First-principles data

## ScInN2 in P4/nmm
MACE-MPA-0+D3(BJ) (machine-learned potential) results
lowest optical phonon frequency at Γ (imaginary shown as negative): 105.3 cm-1

## V3W5 in Im-3m, +0.75% biaxial strain in the (110) plane
r2SCAN meta-GGA results
lowest optical phonon frequency at Γ (imaginary shown as negative): 148.4 cm-1

## HfSnS4 in P3m1, -1.5% biaxial strain in the (0001) plane
HSE06+D3(BJ) results
theoretical smallest direct gap: 2.564 eV

## ordered SrBr₀.₇₅Cl₁.₂₅ in Pm, no. 6, +3.6% shear strain between [100] and [010]
DFT (PBEsol) results
lowest optical phonon frequency at Γ (imaginary shown as negative): 29.02 cm-1
direction-averaged optical dielectric constant: 3.001
direction-averaged n(0): 1.732

## Pd₂Zn₃ in P3̄m1, no. 164
HSE06 hybrid DFT results
bulk modulus: 105 GPa

## germanium disulfide in I4̄2d, no. 122, +3% biaxial strain in the (001) plane
DFT-LDA results
remark: doubtful: it relaxed to a cell whose proportions differ from the given one's by over 8%
lowest optical phonon frequency at Γ (imaginary shown as negative): 91.17 cm-1

## CaYPt4Zn2 in P-6m2
r2SCAN meta-GGA results
volumetric mass density: 11.50 g/cm³
mean nearest-neighbour distance: 2.696 angstrom
unit-cell parameter a: 4.363 angstrom
unit-cell edge length c: 9.109 angstrom
average Zn-site bond length (6 nearest neighbors): 2.617 angstrom

## Ga2Al3N5 in R3m, at 2 GPa
r2SCAN meta-GGA results
lowest optical phonon frequency at Γ (imaginary shown as negative): 96.29 cm-1
average lattice thermal conductivity at 300 K: 139.5 W m-1 K-1
lattice thermal conductivity perpendicular to the c axis at 300 K: 169.0 W m-1 K-1
average κ_L at 300 K (isotopically pure): 149.9 W m-1 K-1

## CrV in Pm3̄m, no. 221, on the lattice of VMo
WC results
near-Fermi-level density of states (DOS, window half-width ≈ 0.2 eV): 1.255 states/eV per atom
Fermi-surface average of v_F: 3.730 10⁵ m/s
spin polarization ratio near the Fermi energy: -10.12 %
largest atomic spin magnetic moment: 0.222 μB

## V2AgGa in P4/mmm
r2SCAN meta-GGA results
volumetric mass density: 8.056 g/cm³
mean nearest-neighbour distance: 2.615 angstrom
unit-cell parameter a: 3.699 angstrom
unit-cell edge length c: 4.211 angstrom
average Ag-site bond length (12 nearest neighbors): 2.740 angstrom

## IrPtAl2 in Pmmm
DFT-LDA results
ΔE_f: -0.96 eV/atom

## AuF₆Fe in R3̄, no. 148, +0.8% biaxial strain in the (10-10) plane
N12-SX results
theoretical VBM–CBM gap: 2.39 eV

## Ga2Al4N3As3 in Pmm2
r2SCAN meta-GGA results
mean atomic volume: 15.7 Å³ per atom

## silver indium telluride in R3m, no. 160
DFT-LDA results
ΔE_f: -0.16 eV/atom
experimental value: AgInTe2 (I-42d): formation enthalpy -115 kJ/mol (at 298 K, by electromotive force measurements)

## I₆Mn₂Pb in C2/m, no. 12
r2SCAN+rVV10 results
unit-cell parameter a: 18.31 angstrom
b: 4.231 angstrom
unit-cell edge length c: 8.749 angstrom
volumetric mass density: 5.405 g/cm³
mean nearest-neighbour distance: 2.941 angstrom
β (conventional cell): 102.0 deg

## fluorite-type barium fluoride
r2SCAN meta-GGA results
mean atomic volume: 19.7 Å³ per atom
experimental value: volume 19.86 Å³/atom (diffraction)

## fcc gold, +0.75% uniaxial strain along [111]
r2SCAN meta-GGA results
theoretical VBM–CBM gap: 0.00 eV
experimental value: unstrained Au (Fm-3m): band gap 0 eV (a metal, no gap)

## AlCuMg in Imma, no. 74, at 5 GPa
vdW-DF2 results
near-Fermi-level density of states (DOS, window half-width ≈ 0.2 eV): 0.247 states/eV per atom

## Ni₅Sb in Cmmm, no. 65
HISS results
near-Fermi-level density of states (DOS, window half-width ≈ 0.4 eV): 0.569 states/eV per atom

## O₆RuScSr₂ in Fm3̄m, no. 225
HSEsol results
remark: not the ground state
theoretical VBM–CBM gap: 1.69 eV

## Al₃Cu₅ in Cmmm, no. 65, on the lattice of Ag5Al3
rVV10 results
theoretical VBM–CBM gap: 0.00 eV

## Ni₂Ta in Fd3̄m, no. 227
r2SCAN meta-GGA results
ΔE_f: -0.21 eV/atom

## GeIn₂SnSr₃ in Imm2, no. 44
DFT (PBEsol) results
bulk modulus: 38 GPa

## IrRh₂ in Immm, no. 71
MACE-MPA-0 (machine-learned potential) results
ΔE_f: -0.02 eV/atom